Compound	Space group	System	lab value	Functional	Remark	Result
Ga2InP2As	P3m1	at 6 GPa	-	PBE0@PBE	-	theoretical lowest direct bandgap 2.094 eV
Al2SeS	P-6m2, no. 187	-	-	LDA	-	volume per atom 22.4 Å3/atom
CsKMoF6	F-43m	-	-	LDA	-	a-axis lattice constant 8.462 Å; mass density 4.187 g cm⁻³; ⟨d_NN⟩ 2.178 Å; shortest F–neighbor distance in the first coordination shell 1.944 Å; distance from F to its farthest first-shell neighbor 1.944 Å
LiBiO3	R-3, no. 148	-	-	r2SCAN	-	formation energy -1.29 eV per atom
NaSbTe2	P4/mmm, no. 123	-	-	PBEsol	-	G_H 16.13 GPa; Hill-averaged Young's modulus 43.08 GPa; ΔE (vs. P3m1 phase) -65.92 meV/atom; Poisson's ratio (Hill) 0.335
AgCuAl2	P2/m, no. 10	(001)-plane biaxial strain: -2.4%	-	EAM (force field)	doubtful: it relaxed to a cell whose proportions differ from the given one's by over 8%; without LO-TO splitting	ω_max(Γ) 321 1/cm
PbHgSSe	P4/mmm, no. 123	-	-	AM05	-	electronic density of states near the Fermi level (within about 0.2 eV) 0.298 states/eV per atom; average v_F 6.080 10⁵ m/s
KLiSe2	P63/mmc, no. 194	-	-	PBE	-	theoretical lowest direct bandgap 0.248 eV
RbAuSe	Cmcm, no. 63	(100)-plane biaxial strain: +0.8%	-	PBEsol	without LO-TO splitting	ω_max(Γ) 234 1/cm
SiGe	Amm2, no. 38	(100)-plane biaxial strain: -1.2%	Si0.5Ge0.5 (diamond-type random alloy, Fd-3m): highest zone-centre phonon = 490 cm⁻¹ (film, 300 K, Raman scattering)	PET-MAD-S 1.6 (machine-learned potential)	without LO-TO splitting	ω_max(Γ) 481 1/cm
Ta2Mo3Co3	Amm2, no. 38	-	-	PBE	-	volume per atom 14.5 Å3/atom
HfTiO4	C2/m, no. 12	C2/m site ordering, fraction of unlike pairs = 25%	HfTiO4 (orthorhombic alpha-PbO2 type, disordered, Pbcn): formation enthalpy = -2034 kJ/mol (powder, 298 K, oxide-melt solution calorimetry with tabulated oxide enthalpies)	PBE	-	formation energy -3.21 eV per atom
K2FCl	P4/mmm, no. 123	-	-	PET-MAD-S 1.6 (machine-learned potential)	-	lowest optical phonon frequency at Γ (imaginary shown as negative) -67.84 1/cm
Mo3ReS6Se2	P-6m2, no. 187	+1.5% [1-100] uniaxial strain	-	PBE+D3(BJ)	-	electronic density of states near the Fermi level (within about 0.4 eV) 0.238 states/eV per atom; spin polarisation in the vicinity of the Fermi level 18.38 %; max. atomic spin moment m_s 0.321 μ_B; strain energy 1.721 meV/atom; applied uniaxial stress (σ > 0 for tension) 2.071 GPa
Ta2NbAl9	Fmmm, no. 69	+0.8% [001] uniaxial strain	-	PET-OMat-S (machine-learned potential)	-	volume per atom 16.1 Å3/atom
CdO	-	atomically thin sheet	-	r2SCAN	doubtful	theoretical VBM–CBM gap 0.29 eV
Na3AsS3	R3c, no. 161	-	-	PBE0	-	theoretical VBM–CBM gap 3.80 eV
PbHfO3	I4/m, no. 87	(001)-plane biaxial strain: +3%	-	PBE	-	direction-averaged hole mass m_h (harmonic mean) 1.138 m0
TaWMo2N2	P21/m	-	-	PBE	-	electronic density of states near the Fermi level (within about 0.4 eV) 0.329 states/eV per atom
MnSnSe3	R3	spins ferromagnetic	-	HSE06	-	max. atomic spin moment m_s 4.388 μ_B
PbSn4Se5	I4/mmm	+1.2% biaxial strain in the (001) plane	-	r2SCAN	-	strain energy 3.195 meV/atom; average in-plane stress (tensile positive) 1.556 GPa
MoO3	-	atomically thin sheet, in-plane strain: +2.4%, biaxial	-	revTPSS	-	ionization energy 8.67 eV
AuIn	P4/mmm, no. 123	-	-	r2SCAN	-	electronic density of states near the Fermi level (within about 0.2 eV) 0.268 states/eV per atom; average v_F 12.85 10⁵ m/s
AlBAs2	Cm, no. 8	-	-	HSE06	-	theoretical lowest direct bandgap 1.544 eV